DFT results

| compound | symmetry | system | theory | result | experimental value |
|---|---|---|---|---|---|
| famatinite Ga3AlAs4 | - | (211) surface plane | DFT (r2SCAN) | surface energy 0.89 J/m² | - |
| Ga8Te12S3 | C2/c, #15 | - | r²SCAN+rVV10 | density 5.56 g/cm³; energy above the convex hull of competing phases -10 meV per atom; cohesive energy of the solid 3.21 eV/atom | - |
| Sr3CaHf4O12 | Pm | - | DFT (r2SCAN) | magnetic moment 0.00 Bohr magnetons per atom | - |
| Ti6Ge5 | Ibam, #72 | - | r²SCAN+rVV10 | atomic volume 15.7 A^3/atom | volume = 16.00 Å³/atom (diffraction) |
| Mg4Ag5In | P4/mmm, #123 | - | DFT (r2SCAN) | density 6.77 g/cm³; energy above the convex hull of competing phases 18 meV per atom; cohesive energy of the solid 2.54 eV/atom; density of states at the Fermi energy 0.27 per eV per atom | - |
| Y3C2 | P-3m1, #164 | - | optB86b-vdW | E_form -0.38 eV/atom | - |
| Lu2WO6 | P2/c | - | DFT (r2SCAN) | density 9.75 g/cm³; energy above the convex hull of competing phases -48 meV per atom; cohesive energy of the solid 7.02 eV/atom | - |
| magnesium telluride | F-43m, #216 | - | hybrid DFT (HSE06) | atomic volume 33.8 A^3/atom | MgTe (P63mc): volume = 32.42 Å³/atom (diffraction) |
| Rh2Bi3 | P63/mmc, #194 | (10-11) surface plane | DFT (r2SCAN) | work function 4.30 eV | - |
| Hf6NiSb2 | P-62m, #189 | - | DFT (PBEsol) | density 12.66 g/cm³; energy above the convex hull of competing phases -65 meV per atom; density of states at the Fermi energy 0.59 per eV per atom | - |
| Ba6PtTi5O18 | P3m1, #156 | (11-20) surface plane | r²SCAN+rVV10 | surface energy 1.33 J/m² | - |
| Rb3TlO3 | P21/c, #14 | (100) surface plane | DFT (r2SCAN) | IP 2.89 eV | - |